DFT results

According to r2SCAN, NiAu3 [P4/mmm] has a site magnetic moment (max.) of 0.57 Bohr magnetons, a volume magnetization μ_0M of 0.00 T, a modulus of the electron spin polarization P(E_F) of 0.00 % and an energy advantage of parallel spin alignment over the best alternative arrangement of -18 meV per magnetic atom. According to HSE06, YCrB2O6 [No. 148] (remark: the magnetic order is undecided) has a site magnetic moment (max.) of 2.49 Bohr magnetons, a volume magnetization μ_0M of 0.00 T and an energy advantage of parallel spin alignment over the best alternative arrangement of 0.0 meV per magnetic atom. At the r2SCAN level, Sc6As2S [C2/m] (remark: the magnetic order is undecided) shows a site magnetic moment (max.) of 0.25 Bohr magnetons, a volume magnetization μ_0M of 0.00 T, a modulus of the electron spin polarization P(E_F) of 0.00 % and an energy advantage of parallel spin alignment over the best alternative arrangement of -3 meV per magnetic atom. At the r²SCAN+U level, Sr15Cu8CoO24 [C2] shows a site magnetic moment (max.) of 2.64 Bohr magnetons and a volume magnetization μ_0M of 0.02 T. At the r²SCAN+U level, V7RhSr16O32 [No. 123] shows a site magnetic moment (max.) of 0.77 Bohr magnetons, a volume magnetization μ_0M of 0.00 T and an energy advantage of parallel spin alignment over the best alternative arrangement of -35 meV per magnetic atom. According to r2SCAN, MnGaSi [P4/nmm] has a site magnetic moment (max.) of 2.39 Bohr magnetons, a volume magnetization μ_0M of 0.62 T, a modulus of the electron spin polarization P(E_F) of 35 % and an energy advantage of parallel spin alignment over the best alternative arrangement of 35 meV per magnetic atom. At the r2SCAN level, GaCo4Mn3 [No. 139] shows a site magnetic moment (max.) of 3.12 Bohr magnetons, a volume magnetization μ_0M of 1.55 T and a modulus of the electron spin polarization P(E_F) of 72 %. At the r2SCAN level, VFeCo4Ga2 [R-3m] (remark: the magnetic order is undecided) shows a site magnetic moment (max.) of 3.08 Bohr magnetons, a volume magnetization μ_0M of 0.00 T, a modulus of the electron spin polarization P(E_F) of 0.00 % and an energy advantage of parallel spin alignment over the best alternative arrangement of -1 meV per magnetic atom. At the PBEsol level, CeCoAl4 [Pmma] shows a site magnetic moment (max.) of 0.63 Bohr magnetons, a volume magnetization μ_0M of 0.10 T, a modulus of the electron spin polarization P(E_F) of 68 % and an energy advantage of parallel spin alignment over the best alternative arrangement of 4 meV per magnetic atom. At the r2SCAN level, Rh4FeSi2 [No. 62] shows a site magnetic moment (max.) of 3.12 Bohr magnetons, a volume magnetization μ_0M of 0.50 T, a modulus of the electron spin polarization P(E_F) of 14 % and an energy advantage of parallel spin alignment over the best alternative arrangement of 13 meV per magnetic atom. According to r2SCAN, Fe2Co3 [I4/mmm] has a site magnetic moment (max.) of 3.03 Bohr magnetons, a volume magnetization μ_0M of 2.34 T, a modulus of the electron spin polarization P(E_F) of 38 % and an energy advantage of parallel spin alignment over the best alternative arrangement of 137 meV per magnetic atom. At the r2SCAN level, TaFeBa4O8 [No. 65] shows a site magnetic moment (max.) of 3.91 Bohr magnetons, a volume magnetization μ_0M of 0.00 T and an energy advantage of parallel spin alignment over the best alternative arrangement of -17 meV per magnetic atom. At the PBEsol level, Pd72MnSi23 [No. 1] (remark: the magnetic order is undecided) shows a site magnetic moment (max.) of 3.72 Bohr magnetons, a volume magnetization μ_0M of 0.04 T and a modulus of the electron spin polarization P(E_F) of 7 %. According to optB88-vdW, BiI3-type VBr3 has a site magnetic moment (max.) of 1.84 Bohr magnetons, a volume magnetization μ_0M of 0.22 T, a modulus of the electron spin polarization P(E_F) of 100 % and an energy advantage of parallel spin alignment over the best alternative arrangement of 10 meV per magnetic atom. According to r2SCAN, rhombohedral Ni7La2 (remark: the magnetic order is undecided) has a site magnetic moment (max.) of 0.46 Bohr magnetons, a volume magnetization μ_0M of 0.12 T, a modulus of the electron spin polarization P(E_F) of 42 % and an energy advantage of parallel spin alignment over the best alternative arrangement of 1 meV per magnetic atom. When Ni7La2 (P63/mmc) is measured, the saturation moment per atom is 0.06778 μB (polycrystal, in a saturating field, 5 K, magnetisation to 9 T). When Ni7La2 (hexagonal Ce2Ni7 type, P63/mmc) is measured, the ordered moment is 0.12 μB (single crystal, for Ni, magnetization). At the r²SCAN+U level, GaCo16Ca3O32 [No. 1] shows a site magnetic moment (max.) of 1.85 Bohr magnetons and a volume magnetization μ_0M of 0.00 T. According to r²SCAN0, Sc8VSi7O28 [Cm] (remark: the magnetic order is undecided) has a site magnetic moment (max.) of 0.74 Bohr magnetons and a volume magnetization μ_0M of 0.02 T. At the r2SCAN level, Mg16Cr7WN24 [Pm] (remark: the magnetic order is undecided) shows a site magnetic moment (max.) of 1.24 Bohr magnetons and a volume magnetization μ_0M of 0.16 T. At the r2SCAN level, RuTi15S32 [No. 166] shows a site magnetic moment (max.) of 0.88 Bohr magnetons, a volume magnetization μ_0M of 0.02 T, a modulus of the electron spin polarization P(E_F) of 45 % and an energy advantage of parallel spin alignment over the best alternative arrangement of 12 meV per magnetic atom. According to r²SCAN+U, NbMoO4 [Cmmm] has a site magnetic moment (max.) of 1.70 Bohr magnetons, a volume magnetization μ_0M of 0.00 T and an energy advantage of parallel spin alignment over the best alternative arrangement of -69 meV per magnetic atom. At the r2SCAN level, FeHfGe2 [No. 55] shows a site magnetic moment (max.) of 2.52 Bohr magnetons, a volume magnetization μ_0M of 0.00 T, a modulus of the electron spin polarization P(E_F) of 0.00 % and an energy advantage of parallel spin alignment over the best alternative arrangement of -33 meV per magnetic atom. According to HSE06, Cr7PdMn16O32 [No. 1] (remark: the magnetic order is undecided) has a site magnetic moment (max.) of 4.07 Bohr magnetons, a volume magnetization μ_0M of 0.42 T and an energy advantage of parallel spin alignment over the best alternative arrangement of -32 meV per magnetic atom. At the r2SCAN level, Ru2Bi2O7 pyrochlore (remark: the magnetic order is undecided) shows a site magnetic moment (max.) of 0.97 Bohr magnetons, a volume magnetization μ_0M of 0.00 T and a modulus of the electron spin polarization P(E_F) of 0.00 %. At the HSE06 level, Fe2Ge3O8 [C2/m] shows a site magnetic moment (max.) of 3.37 Bohr magnetons, a volume magnetization μ_0M of 0.00 T and an energy advantage of parallel spin alignment over the best alternative arrangement of -2 meV per magnetic atom. According to r2SCAN, B2 CoTi [No. 221] has a site magnetic moment (max.) of 1.40 Bohr magnetons, a volume magnetization μ_0M of 0.39 T, a modulus of the electron spin polarization P(E_F) of 66 % and an energy advantage of parallel spin alignment over the best alternative arrangement of 84 meV per magnetic atom. According to r²SCAN+U, V16Bi3O32 [No. 1] (remark: the magnetic order is undecided) has a site magnetic moment (max.) of 1.39 Bohr magnetons, a volume magnetization μ_0M of 0.46 T and an energy advantage of parallel spin alignment over the best alternative arrangement of 1 meV per magnetic atom. According to r²SCAN+U, Ni3Zn4HgMg24O32 [No. 139] (remark: the magnetic order is undecided) has a site magnetic moment (max.) of 1.65 Bohr magnetons, a volume magnetization μ_0M of 0.04 T and an energy advantage of parallel spin alignment over the best alternative arrangement of -65 meV per magnetic atom. According to r2SCAN, Bi2Eu4O [No. 139] (remark: the magnetic order is undecided) has a site magnetic moment (max.) of 6.84 Bohr magnetons, a volume magnetization μ_0M of 1.58 T, a modulus of the electron spin polarization P(E_F) of 100 % and an energy advantage of parallel spin alignment over the best alternative arrangement of 2 meV per magnetic atom. According to r2SCAN, PtIr3La6 [No. 146] (remark: the magnetic order is undecided) has a site magnetic moment (max.) of 0.03 Bohr magnetons, a volume magnetization μ_0M of 0.02 T and a modulus of the electron spin polarization P(E_F) of 3 %. According to r²SCAN+U+rVV10, Mo2FeTlO8 [No. 147] has a site magnetic moment (max.) of 4.03 Bohr magnetons, a volume magnetization μ_0M of 0.00 T and an energy advantage of parallel spin alignment over the best alternative arrangement of -4 meV per magnetic atom. According to PBE0, Sr3PrMg8(PO4)8 [P3] (remark: 4f moments left out; the magnetic order is undecided) has a site magnetic moment (max.) of 0.10 Bohr magnetons and a volume magnetization μ_0M of 0.02 T. At the r²SCAN+rVV10 level, TcCd8Hg3Te12 [No. 1] shows a site magnetic moment (max.) of 3.41 Bohr magnetons, a volume magnetization μ_0M of 0.00 T and an energy advantage of parallel spin alignment over the best alternative arrangement of -12 meV per magnetic atom.